{"compound": "rhombohedral Er4S3", "space_group": "R-3m", "system": "(01-18) slab", "method": "r²SCAN", "remark": "on (01−18), next to Er", "r²SCAN barrier height ΔE‡ for dissociating adsorbed H2 [eV]": 0.06, "E_ads(dissociated H2, adjacent fragments, r2SCAN) [eV]": -1.76, "r2SCAN TS energy for H2 dissociation relative to the gas-phase molecule and clean surface [eV]": -0.10}
{"compound": "CrHfTe4", "space_group": "P2/m", "method": "r²SCAN+rVV10", "E_f [eV atom⁻¹]": -0.7}
{"compound": "hexagonal ordered In0.5Ga0.5Te", "space_group": "P63mc", "method": "r²SCAN", "magnetization M [Bohr magnetons per atom]": 0.0}
{"compound": "C15 Ir2Ca", "system": "(111) slab", "method": "the study of adsorption in BEEF-vdW (on RPBE's structures)", "BEEF-vdW error estimate for E_ads(O) [eV]": 0.19, "standard deviation σ_BEEF of the binding energy of adsorbed CO [eV]": 0.11, "BEEF-vdW ensemble uncertainty in the adsorption energy difference between O and CO [eV]": 0.22}
{"compound": "Zr2AlC MAX phase", "space_group": "P63/mmc", "method": "DFT-LDA", "theoretical density [g/cm^3]": 5.52, "formation energy ΔE_cp relative to the most competing phases [meV per atom]": 26, "N(E_F) [per eV per atom]": 0.31, "expt.": "density = 5.3 g/cm³ (theoretical density from lattice parameters)"}
{"compound": "triclinic ZrCa4N4", "space_group": "P-1", "system": "(01-1) slab", "method": "r²SCAN", "IP [eV]": 2.5}
{"compound": "tetragonal BeNd2Sb4", "space_group": "P-4m2", "method": "r²SCAN+rVV10", "shear modulus G [GPa]": 39, "Young's modulus [GPa]": 99}
{"compound": "Ba3SiO", "space_group": "Pnma", "system": "start: r²SCAN", "method": "GW (G₀W₀@r²SCAN)", "calculated electronic band gap [eV]": 0.8, "expt.": "band gap = 0.62 eV (orthorhombic inverse perovskite, ceramic, 300 K, diffuse reflectance)"}
{"compound": "orthorhombic Nb2BiO6F", "space_group": "Imma", "method": "r²SCAN+rVV10", "magnetization M [Bohr magnetons per atom]": 0.0}
{"compound": "orthorhombic ZnRh2B", "space_group": "Cmcm", "system": "(041) slab", "method": "r²SCAN", "electron work function [eV]": 4.4}
{"compound": "Li2CeMnO4", "space_group": "I-4m2", "method": "r²SCAN+U", "largest atom-resolved magnetic moment [μ_B]": 4.18, "J_s [T]": 0.00, "energetic preference for ferromagnetism over the lowest-lying alternative ordering [meV per magnetic atom]": -33}
{"compound": "marcasite-type RuSb2", "space_group": "Pnnm", "method": "r²SCAN", "magnetization M [Bohr magnetons per atom]": 0.0}